DFT results

Within DFT (r2SCAN), Co2Fe3MnNi2 (No. 38) (at 10 GPa) is found to have a magnetic moment per atom of 1.96 μ_B/atom.
Within DFT (PBEsol), Cl4CoCu2 (No. 121) is found to have a magnetic moment per atom of 0.43 μ_B/atom.
GaGdRh (No. 63) was studied in DFT (r2SCAN), where its magnetic moment per atom equals 2.46 μ_B/atom.
UFe2P2 (P4/nmm) was studied in DFT (LDA), where its magnetic moment per atom equals 0.00 μ_B/atom.
Within AM05, CrMnSb2O8 (Cmmm) is found to have a magnetic moment per atom of 0.58 μ_B/atom.
Within vdW-DF-C09, CuNi3Pd2 (No. 164) (at 3 GPa) is found to have a magnetic moment per atom of 0.36 μ_B/atom.
D022 Pt3V (No. 139) (spins alternating (101) planes) was studied in TM, where its magnetic moment per atom equals 0.00 μ_B/atom. Experiment gives Pt3V (I4/mmm) a saturation moment per atom of 0.025 μB (4.2 K, high-field magnetization to 150 kOe).
Within rVV10+SOC, C14H10Br4FeS9 (No. 2) is found to have a magnetic moment per atom of 0.13 μ_B/atom.
Within SCAN+rVV10, LuMn2Sn2 (No. 139) (remark: not the ground state) is found to have a magnetic moment per atom of 1.55 μ_B/atom.
Within DFT (r2SCAN), Sb4MnSe8 (R-3m) is found to have a magnetic moment per atom of 0.32 μ_B/atom.
AlFeRu2 (No. 225) (+0.8% biaxial strain in the (110) plane) was studied in DFT (PBEsol) (remark: not the ground state), where its magnetic moment per atom equals 0.75 μ_B/atom.
Within hybrid DFT (HSE06), Ag2MnSO6 (R3) is found to have a magnetic moment per atom of 0.30 μ_B/atom.
CrAu4 (I4/m) (spins parallel) was studied in HISS, where its magnetic moment per atom equals 0.87 μ_B/atom.
Hg3Mn2Se2Te3 (No. 12) was studied in hybrid DFT (HSE06), where its magnetic moment per atom equals 0.66 μ_B/atom.
Within DFT (r2SCAN), Al2CoIr2MoTi2 (No. 115) (remark: doubtful) is found to have a magnetic moment per atom of 0.05 μ_B/atom.
Within DFT (PBEsol), Co2CrNPd (No. 123) (+0.8% uniaxial strain along [001]) is found to have a magnetic moment per atom of 0.86 μ_B/atom.
Fe6GaTl (No. 123) was studied in r2SCAN+SOC, where its magnetic moment per atom equals 1.93 μ_B/atom.
MnAu4Zn3 (I4/mmm) was studied in WC, where its magnetic moment per atom equals 0.50 μ_B/atom.
Within WC, TiNiCo2 (P4/mmm) (at 2.5 GPa) is found to have a magnetic moment per atom of 0.36 μ_B/atom.
Within HSEsol, MgNi5Sn (P4/mmm) (on the lattice of MgPd5Sn) is found to have a magnetic moment per atom of 0.60 μ_B/atom.
CoFe5Ni (No. 8) was studied in optB88-vdW, where its magnetic moment per atom equals 2.22 μ_B/atom.
Co3Ni4Pt3 (No. 156) was studied in DFT (PBEsol), where its magnetic moment per atom equals 0.85 μ_B/atom.
Co4Ga3Mn (No. 123) was studied in DFT (r2SCAN) (remark: doubtful), where its magnetic moment per atom equals 0.60 μ_B/atom.
Within rVV10, SmS2 (samarium disulfide) (No. 57) is found to have a magnetic moment per atom of 1.57 μ_B/atom.
Within DFT (PBEsol), CrN3TiV (No. 156) (remark: doubtful) is found to have a magnetic moment per atom of 0.38 μ_B/atom.
Within DFT (PBEsol), BFe5Ge2 (No. 140) (+3% biaxial strain in the (100) plane, other dimensions held) is found to have a magnetic moment per atom of 1.22 μ_B/atom.
Within DFT (PBEsol), IrRb4S4 (No. 12) (remark: not the ground state) is found to have a magnetic moment per atom of 0.33 μ_B/atom.
InMg2MoO6 (No. 146) (-1% biaxial strain in the (0001) plane) was studied in PBEsol+U, where its magnetic moment per atom equals 0.10 μ_B/atom.
Within DFT (r2SCAN), Mn2Hg2STe3 (R3m) (remark: not the ground state) is found to have a magnetic moment per atom of 1.24 μ_B/atom.
Ca3O8SrV2 (No. 38) was studied in hybrid DFT (HSE06), where its magnetic moment per atom equals 0.14 μ_B/atom.
Au4EuSn4Sr (No. 99) was studied in DFT (r2SCAN), where its magnetic moment per atom equals 0.70 μ_B/atom.
Ruddlesden–Popper Cr3O10Sr4 was studied in DFT (PBEsol) (remark: not the ground state), where its magnetic moment per atom equals 0.35 μ_B/atom.